Simulation summary

HSE06 with spin-orbit coupling where it matters, averaged at 300 K, over all directions gives BeCdS<sub>2</sub> (I-42d, no. 122) a mean hole mass in HSE06 of 0.82 mₑ.
DFT-r2SCAN gives SnMg<sub>2</sub>SiN<sub>4</sub> (Pc, no. 7) a volume of 12.2 Å³ per atom.
DFT-PBEsol predicts that Pd<sub>2</sub>Ag<sub>2</sub>O<sub>7</sub> (Fd-3m, no. 227) has a shear modulus of 74 GPa and a Young's modulus of 196 GPa.
DFT-r2SCAN gives Ni2Al5Ge (P21/m) a formation energy of -0.34 eV per atom.
DFT-r2SCAN gives GaPtLi<sub>2</sub> (F-43m, no. 216) a shear modulus of 36 GPa and a Young's modulus of 95 GPa.
DFT-r2SCAN predicts that CdSiP2 (Pna21) has a density of 3.95 g/cm³, an energy above competing phases of -111 meV/atom and a cohesive energy of 3.42 eV/atom. Experimentally, CdSiP2 (chalcopyrite, I-42d) has a density of 4 g/cm³.
G0W0 with spin-orbit coupling predicts that Cs2HgTe (Fm-3m) has a computed band gap of 2.77 eV.
DFT-r2SCAN predicts that the (111) surface of BaAu4In4 (P42/nmc) has a surface energy of 0.67 J/m².
optB86b-vdW gives stannous oxide (Cmcm, no. 63) a volume of 21.3 Å³ per atom. As measured, SnO (P4/nmm) has a volume of 18.13 Å³/atom (296 K, diffraction).
DFT-PBEsol gives Ru<sub>2</sub>NiSc<sub>2</sub>Si (Cmcm, no. 63) a volume of 14.8 Å³ per atom.
DFT-r2SCAN predicts that U<sub>2</sub>KS<sub>2</sub>F<sub>4</sub> (I4/mmm, no. 139) (remark: the magnetic order is undecided) has a largest atomic moment of 2.13 μB, a magnetisation of 0.37 T, a size of the spin polarisation at Fermi level of 100 % and a lead of parallel spins over the best other order of 0.0 meV per magnetic atom.
DFT-HSE06 gives HgCd3O4 (Cmmm) a computed least direct gap of 0.79 eV and a computed band gap with spin-orbit coupling of 0.53 eV.
DFT-r2SCAN predicts that CaTbScO4 (P212121) has a volume of 13.5 Å³ per atom.
DFT-HSE06 predicts that Na2GeO3 (Cmc21) has a computed least direct gap of 5.19 eV and a computed band gap with spin-orbit coupling of 4.97 eV.
DFT-r2SCAN gives V<sub>6</sub>CN (Pm, no. 6) a density of 6.05 g/cm³, a cohesive energy of 5.64 eV/atom and a states at Fermi level of 0.465 per eV per atom.
r2SCAN+rVV10 predicts that the (101) surface of BiPtO (P4/nmm) has a work function of 4.46 eV.
DFT-r2SCAN predicts that MgSr<sub>2</sub>GeO<sub>5</sub> (Ima2, no. 46) has a volume of 14.0 Å³ per atom.
DFT-r2SCAN gives Pd<sub>2</sub>Zr<sub>3</sub>LiN (P4/mmm, no. 123) a magnetic moment of 0.00 μB per atom.
DFT-r2SCAN gives AlGaMg<sub>2</sub>BaN<sub>4</sub> (I-4, no. 82) a computed band gap of 2.85 eV.
DFT-r2SCAN gives Au<sub>3</sub>Cu<sub>6</sub>Ge (P2<sub>1</sub>/m, no. 11) a formation energy of 0.00 eV per atom.
DFT-r2SCAN predicts that neutral V<sub>Ni</sub> in Ni<sub>17</sub>Ti<sub>6</sub>Si<sub>7</sub> (I4mm, no. 107) has a change of the net moment by a vacancy of 0.00 μB.
DFT-HSE06 gives GaInZn<sub>5</sub>O<sub>8</sub> (P2<sub>1</sub>/m, no. 11) a computed least direct gap of 2.77 eV.
r2SCAN+rVV10 gives Nb<sub>3</sub>Cs<sub>2</sub>F<sub>9</sub> (C2/m, no. 12) an elongation of the equilibrium shape of 1.49, a flatness of the equilibrium shape of 1.25, a share of the equilibrium shape on its main form of face of 38 %, a mean surface energy of the equilibrium shape of 0.22 J/m², a formation energy of a 5 nm particle of -3.018 eV per atom and a sphericity of the equilibrium shape of 0.84.
DFT-HSE06 gives BaSiBO<sub>4</sub>F (P2<sub>1</sub>/c, no. 14) a computed least direct gap of 7.34 eV.
DFT-r2SCAN gives a (02-21)-oriented surface of InZn<sub>13</sub>AsS<sub>13</sub> (R3, no. 146) (remark: may be polar) a surface energy of 0.73 J/m².
DFT-r2SCAN gives Sr3AcMnFeTi2O12 (I41/amd) a formation energy of -3.08 eV per atom.
RPBE gives a (10-10)-oriented surface of Ga<sub>3</sub>Cu<sub>12</sub>Ni (P6<sub>3</sub>/mmc, no. 194) (slab: large) an adsorption energy of H by RPBE of -0.10 eV, an adsorption energy of CH3 by RPBE of 1.15 eV and an adsorption energy of H less that of CH3 by RPBE of -1.24 eV.
DFT-r2SCAN gives GaPt<sub>3</sub>Si<sub>5</sub> (P-1, no. 2) a formation energy of -0.51 eV per atom.
r2SCAN+rVV10 gives CoCuTe<sub>2</sub> (P-3m1, no. 164) a formation energy of -0.04 eV per atom.
DFT-r2SCAN predicts that a (010)-oriented surface of TaHfSr<sub>2</sub>O<sub>6</sub> (P2<sub>1</sub>/c, no. 14) has a surface energy of 1.29 J/m².
DFT-r2SCAN gives anti-rutile dititanium nitride a shear modulus of 123 GPa and a Young's modulus of 310 GPa.
r2SCAN0 predicts that ScTaSi2O8 (I-4m2) has a computed band gap of 6.55 eV.